DFT results

Na2SnWO6 (R-3) | PET-OMAD-S (machine-learned potential) | elastic stiffness constant C11 248.4 GPa | elastic stiffness constant C12 91.88 GPa | elastic stiffness constant C13 87.66 GPa | elastic stiffness constant C33 223.5 GPa | elastic stiffness constant C44 0.69 GPa
Al1 In1 Se3 (#148) | SevenNet-0 (machine-learned potential) | elastic stiffness constant C11 85.60 GPa | elastic stiffness constant C12 67.81 GPa | elastic stiffness constant C13 37.46 GPa | elastic stiffness constant C33 68.06 GPa | elastic stiffness constant C44 -2.08 GPa
Li2CuCl3 (P-3m1) | DFT-PBEsol (remark: doubtful: the cell is unstable against strain in DFT) | elastic stiffness constant C11 68.09 GPa | elastic stiffness constant C12 35.58 GPa | elastic stiffness constant C13 30.25 GPa | elastic stiffness constant C33 72.23 GPa | elastic stiffness constant C44 -0.69 GPa
B1 hafnium(III) nitride | DFT-PBE (remark: doubtful) | elastic stiffness constant C11 592.9 GPa [experiment: C11 679 GPa (295 K, neutron scattering)]
mercury(II) sulfate (#216) | MACE-MPA-0 (machine-learned potential) (remark: doubtful: the cell is unstable against strain in DFT) | elastic stiffness constant C11 39.25 GPa | elastic stiffness constant C12 40.47 GPa | elastic stiffness constant C44 -31.56 GPa
N4 Ti3 Zr1 (#221) | DFT-PBEsol (remark: doubtful) | elastic stiffness constant C11 629.2 GPa | VRH Poisson's ratio 0.234 | longitudinal sound velocity vl (polycrystalline) 9.415 km s⁻¹
N2 S1 Sn2 (#194) | DFT-PBEsol (remark: doubtful: the cell is unstable against strain in DFT) | elastic stiffness constant C11 156.3 GPa | elastic stiffness constant C12 166.6 GPa | elastic stiffness constant C13 91.70 GPa | elastic stiffness constant C33 207.3 GPa | elastic stiffness constant C44 -36.49 GPa
Bi2 Cd1 Zr1 (#166) | PET-OMat-S (machine-learned potential) | elastic stiffness constant C11 56.99 GPa | elastic stiffness constant C12 39.58 GPa | elastic stiffness constant C13 9.49 GPa | elastic stiffness constant C33 30.25 GPa | elastic stiffness constant C44 1.22 GPa
Cd1 Cr1 S1 Te1 (#156) | SevenNet-l3i5 (machine-learned potential) (remark: doubtful: it relaxed to a cell whose proportions differ from the given one's by over 8%) | elastic stiffness constant C11 72.60 GPa | elastic stiffness constant C12 44.81 GPa | elastic stiffness constant C13 33.98 GPa | elastic stiffness constant C33 59.27 GPa | elastic stiffness constant C44 -0.04 GPa
Ag1 Au1 Ga2 (#225) | MACE-MPA-0 (machine-learned potential) | elastic stiffness constant C11 67.06 GPa | elastic stiffness constant C12 71.45 GPa | elastic stiffness constant C44 -1.35 GPa
Cd1 Pb1 Te2 (#156) | DFT-PBEsol | elastic stiffness constant C11 37.97 GPa | elastic stiffness constant C12 24.16 GPa | elastic stiffness constant C13 25.25 GPa | elastic stiffness constant C33 52.08 GPa | elastic stiffness constant C44 -16.81 GPa
SrSnO2 (P4mm) | SevenNet-l3i5+D3(BJ) (machine-learned potential) (remark: doubtful: it relaxed to a cell whose proportions differ from the given one's by over 8%) | elastic stiffness constant C11 78.60 GPa | elastic stiffness constant C12 95.40 GPa | elastic stiffness constant C13 52.74 GPa | elastic stiffness constant C33 60.52 GPa | elastic stiffness constant C44 25.99 GPa
C4 Ge1 Si5 (#156) | MACE-MPA-0 (machine-learned potential) (remark: doubtful: the cell is unstable against strain in DFT) | elastic stiffness constant C11 313.7 GPa | elastic stiffness constant C12 106.4 GPa | elastic stiffness constant C13 47.68 GPa | elastic stiffness constant C33 138.8 GPa | elastic stiffness constant C44 -8.54 GPa
Au1 In1 O1 (#123) | SevenNet-l3i5 (machine-learned potential) (remark: doubtful: the cell is unstable against strain in DFT) | elastic stiffness constant C11 159.0 GPa | elastic stiffness constant C12 139.3 GPa | elastic stiffness constant C13 6.14 GPa | elastic stiffness constant C33 153.3 GPa | elastic stiffness constant C44 10.69 GPa
Al2 Au1 Cd4 Ir1 (#160) | SevenNet-l3i5 (machine-learned potential) | elastic stiffness constant C11 96.49 GPa | elastic stiffness constant C12 105.7 GPa | elastic stiffness constant C13 45.04 GPa | elastic stiffness constant C33 49.22 GPa | elastic stiffness constant C44 7.77 GPa
ThLa (Pm-3m) | SevenNet-0 (machine-learned potential) (remark: doubtful: the cell is unstable against strain in DFT) | elastic stiffness constant C11 25.87 GPa | elastic stiffness constant C12 41.23 GPa | elastic stiffness constant C44 7.69 GPa
Janus SnSSe (#156) | PBE+D3(BJ) (remark: doubtful) | elastic stiffness constant C11 114.5 GPa
Ge1 Mg1 O4 Zn2 (#111) | SevenNet-0 (machine-learned potential) | elastic stiffness constant C11 119.3 GPa | elastic stiffness constant C12 93.02 GPa | elastic stiffness constant C13 94.62 GPa | elastic stiffness constant C33 128.4 GPa | elastic stiffness constant C44 -379.1 GPa
Ru1 Si2 (#225) | PET-MAD-S 1.6 (machine-learned potential) (remark: doubtful: the cell is unstable against strain in DFT) | elastic stiffness constant C11 137.1 GPa | elastic stiffness constant C12 142.2 GPa | elastic stiffness constant C44 -32.79 GPa
HfGa2 (P6/mmm) | DFT-PBE (remark: doubtful: the cell is unstable against strain in DFT) | elastic stiffness constant C11 132.2 GPa | elastic stiffness constant C12 71.54 GPa | elastic stiffness constant C13 123.9 GPa | elastic stiffness constant C33 81.47 GPa | elastic stiffness constant C44 58.51 GPa
C5 Hf1 Si4 (#156) | PET-OMat-S (machine-learned potential) | elastic stiffness constant C11 388.3 GPa | elastic stiffness constant C12 100.9 GPa | elastic stiffness constant C13 61.45 GPa | elastic stiffness constant C33 458.5 GPa | elastic stiffness constant C44 -29.22 GPa
CuZnSn2O6 (R3) | SevenNet-l3i5 (machine-learned potential) | elastic stiffness constant C11 235.8 GPa | elastic stiffness constant C12 157.0 GPa | elastic stiffness constant C13 92.39 GPa | elastic stiffness constant C33 186.8 GPa | elastic stiffness constant C44 -18.35 GPa
hafnium germanate (#115) | MACE-MPA-0 (machine-learned potential) (remark: doubtful: the cell is unstable against strain in DFT) | elastic stiffness constant C11 271.6 GPa | elastic stiffness constant C12 268.9 GPa | elastic stiffness constant C13 64.08 GPa | elastic stiffness constant C33 162.6 GPa | elastic stiffness constant C44 -293.6 GPa
Ag1 Pd2 Ru1 (#225) | PET-OMat-S (machine-learned potential) (remark: doubtful: the cell is unstable against strain in DFT) | elastic stiffness constant C11 118.9 GPa | elastic stiffness constant C12 167.2 GPa | elastic stiffness constant C44 83.49 GPa
GeTiO4 (F-43m), on the lattice of GeSiO4 | DFT-PBE | elastic stiffness constant C11 189.9 GPa | elastic stiffness constant C12 202.0 GPa | elastic stiffness constant C44 -4.09 GPa
C1 Na6 Te1 (#166) | PET-OMat-S (machine-learned potential) | elastic stiffness constant C11 26.67 GPa | elastic stiffness constant C12 13.00 GPa | elastic stiffness constant C13 4.36 GPa | elastic stiffness constant C33 3.55 GPa | elastic stiffness constant C44 3.66 GPa
Ag1 As1 O3 (#160) | DFT-PBE (remark: doubtful: the cell is unstable against strain in DFT) | elastic stiffness constant C11 -7.06 GPa | elastic stiffness constant C12 53.45 GPa | elastic stiffness constant C13 -0.42 GPa | elastic stiffness constant C33 20.64 GPa | elastic stiffness constant C44 -33.67 GPa
MoCoAl4 (R-3m) | PET-OMat-S (machine-learned potential) (remark: doubtful: it relaxed to a cell whose proportions differ from the given one's by over 8%) | elastic stiffness constant C11 100.9 GPa | elastic stiffness constant C12 105.0 GPa | elastic stiffness constant C13 112.4 GPa | elastic stiffness constant C33 165.5 GPa | elastic stiffness constant C44 105.5 GPa
Al1 N2 Y1 (#156), on the lattice of InAlN2 | PET-OMat-S (machine-learned potential) | elastic stiffness constant C11 237.9 GPa | elastic stiffness constant C12 126.2 GPa | elastic stiffness constant C13 140.8 GPa | elastic stiffness constant C33 274.6 GPa | elastic stiffness constant C44 -2.37 GPa
Al1 Cu1 (#221) | DFT-PBEsol (remark: doubtful: the cell is unstable against strain in DFT) | elastic stiffness constant C11 116.4 GPa | elastic stiffness constant C12 137.9 GPa | elastic stiffness constant C44 53.91 GPa
Cd1 N2 Zr1 (#166) | MACE-MPA-0 (machine-learned potential) | elastic stiffness constant C11 312.2 GPa | elastic stiffness constant C12 137.1 GPa | elastic stiffness constant C13 103.1 GPa | elastic stiffness constant C33 214.5 GPa | elastic stiffness constant C44 2.38 GPa
Cd1 N2 Ti2 (#99) | PET-OMAD-S (machine-learned potential) | elastic stiffness constant C11 129.1 GPa | elastic stiffness constant C12 189.1 GPa | elastic stiffness constant C13 52.57 GPa | elastic stiffness constant C33 105.0 GPa | elastic stiffness constant C44 -5.18 GPa